| compound | space group | lab value | method | result |
|---|---|---|---|---|
| Cd3SeF4 | Cc, #9 | - | r²SCAN | cadmium 4d occupation number per atom 10; occupied Cd 4d band centre relative to the VBM -6.49 eV; selenium 4p occupation number per atom 5.1; occupied Se 4p band centre relative to the VBM -0.81 eV; fluorine 2p occupation number per atom 5.8; occupied F 2p band centre relative to the VBM -3.16 eV |
| Al4RhY2Ge2 | I4/mmm, #139 | - | r²SCAN | reflectance trough wavelength 600 nm; R at the reflectance dip 42 % |
| Au6HfMg | C2/m, #12 | - | r²SCAN | atomic volume 18 Å³ per atom |
| Sr2FeGeN | P21/m | - | r²SCAN | maximum sphere-projected spin moment 2.26 μ_B |
| YZn6Ga6 | Immm | - | r²SCAN | L* 90; a* value 1; b* coordinate in CIELAB colour space 0.00; C* 1 |
| In3Hg2Ag3Te8 | P-4, #81 | - | r2SCAN + spin-orbit coupling | energy separation of the spin-split valence bands 0.00 meV; linear-in-k valence-band spin-splitting parameter 0.17 eV Å; conduction band spin-splitting energy 0.00 meV; conduction-band spin-splitting coefficient α 0.07 eV Å |
| Hf2LiNa3O6 | C2/m, #12 | - | r²SCAN | energy above hull (E_hull) 4 meV per atom; cohesive energy 5.77 eV/atom; crystallographic density Dx 6.24 g cm⁻³; SOC-corrected formation energy -2.882 eV/atom |
| C2H6O6Zn | P21/c, #14 | - | r2SCAN+rVV10 | C11 55.1 GPa; C12 23.8 GPa; C13 28.0 GPa; C22 38.0 GPa; C23 24.8 GPa; C33 46.0 GPa |
| Sn2GaBa | P21/m, #11 | - | r²SCAN | formation enthalpy -0.5 eV/atom |
| Ti4CSb2N | P-3m1, #164 | - | r²SCAN | ωp 4.34 eV; Fermi-surface rms average of vF 4.74 ×10⁵ m/s; ρ·λ 12.9 ×10⁻¹⁶ Ω m²; lowest Drude plasma frequency 3.23 eV; maximum plasma energy ħω_p 4.80 eV; ρλ along the most favorable axis 10.6 ×10⁻¹⁶ Ω m² |
| Mn2TeSe2 | Immm, #71 | - | r²SCAN | formation enthalpy -0.6 eV/atom |
| CrSb2 | C2/c | CrSb2 (Pnnm): volume = 22.59 Å³/atom (diffraction) | r²SCAN | atomic volume 25 Å³ per atom |
| CsFeMo2O8 | P-3 | - | r2SCAN+U | average atomic basin volume of cesium from Bader analysis 35.5 Å^3; average atomic basin volume of iron from Bader analysis 7.4 Å^3; average atomic basin volume of molybdenum from Bader analysis 11.5 Å^3; average atomic basin volume of oxygen from Bader analysis 17.9 Å^3 |
| calcite CaCO3 | R-3c | shear modulus = 32 GPa (calcite), Young's modulus = 84.3 GPa (calcite), Poisson's ratio = 0.317 (calcite, 298 K, Hill average of single-crystal stiffnesses, ultrasonic pulse), density = 2.71 g/cm³ (calcite, at STP), bulk modulus = 73.3 GPa (295 K, Voigt-Reuss-Hill average of measured elastic constants) | r²SCAN | shear modulus 33.7 GPa; Young's modulus of elasticity 89.0 GPa; transverse contraction ratio 0.32; crystallographic density Dx 2.71 g cm⁻³; B 79.3 GPa; universal elastic anisotropy (AU) 1.8 |
| C26H30Cu2N4O10 | P-1, #2 | - | r2SCAN+rVV10 | carbon 2p occupation number per atom 2.6; occupied C 2p band centre relative to the VBM -5.42 eV; oxygen 2p occupation number per atom 4.7; occupied O 2p band centre relative to the VBM -4.03 eV |
| ordered ScIn1.5Al0.5 | Cmmm, #65 | - | r²SCAN | reflectance (λ = 450 nm) 58 %; reflectance (λ = 550 nm) 58 %; reflectance (λ = 633 nm) 59 %; reflectance (λ = 650 nm) 60 % |
| CrAg2O2 | P-3m1, #164 | - | r2SCAN+U | reflectance (λ = 450 nm) 16 %; reflectance (λ = 550 nm) 21 %; reflectance (λ = 633 nm) 39 %; reflectance (λ = 650 nm) 41 % |
| Al3ZnCu12 | P4/mmm, #123 | - | r²SCAN | volume-normalized absorption cross section of a small nanosphere in water (400–700 nm) 25 μm²/μm³; volume-normalized absorption cross section of a small nanosphere in water (700–1350 nm) 0.79 μm²/μm³ |
| CuPd5 | C2/m, #12 | - | r²SCAN | average Bader charge of Pd -0.06 e; average Bader charge of Cu 0.30 e |
| Pd4La2SrAs4 | Pmmm, #47 | - | r²SCAN | lanthanum 5d occupation number per atom 2.0; normalized first moment of the occupied La 5d projected density of states about EF -2.94 eV; lanthanum 4f occupation number per atom 0.2; normalized first moment of the occupied La 4f projected density of states about EF -2.17 eV; palladium 4d occupation number per atom 9.2; normalized first moment of the occupied Pd 4d projected density of states about EF -3.51 eV |
| BeRbP | Pnma, #62 | - | r2SCAN+rVV10 | energy above hull (E_hull) 0.0 meV per atom; cohesive energy 3.35 eV/atom; crystallographic density Dx 2.87 g cm⁻³ |
| MnIr4Al5 | P4/mmm | - | r²SCAN | atomic volume 14 Å³ per atom |
| Ga3RhRu2Sc3 | P-62m, #189 | - | r²SCAN | scandium 3d occupation number per atom 1.8; normalized first moment of the occupied Sc 3d projected density of states about EF -2.15 eV; ruthenium 4d occupation number per atom 7.6; normalized first moment of the occupied Ru 4d projected density of states about EF -2.07 eV; rhodium 4d occupation number per atom 8.4; normalized first moment of the occupied Rh 4d projected density of states about EF -2.72 eV |
| Ga2ZnSiAs4 | I-42m, #121 | - | r²SCAN | K/μ 1.55; speed of longitudinal sound waves 5.27 km s⁻¹; transverse speed of sound 3.10 km s⁻¹; average elastic wave velocity vm 3.44 km s⁻¹; characteristic Debye temperature Θ 365 K; minimum lattice thermal conductivity 0.81 W m-1 K-1 |